First-principles data

Within r2SCAN, double perovskite Ba₂YbNbO₆ is found to have an a of 8.379 Å. As measured, it has a = 8.384 Å (powder X-ray diffraction).

Within PBEsol, IrCo₉ (space group P-6m2) is found to have an a of 2.518 Å and a length of lattice vector c of 19.91 Å.

Au₃Al₂ (space group R-3m) was studied in r2SCAN, where its a equals 3.096 Å, its length of lattice vector c equals 30.72 Å, its ρ_calc equals 12.60 g/cm³, its mean nearest-neighbour distance equals 2.639 Å and its minimum nearest-neighbour distance equals 2.625 Å.

Within PBEsol, a substitutional aluminum impurity at the cadmium site in CdZn₂Se₃ (space group P3m1) (1 in 4) is found to have an a of 4.080 Å, a length of lattice vector c of 10.08 Å, an average distance from the dopant site to its 4 nearest neighbors of 2.430 Å and a relative change in volume per atom of -0.183 %.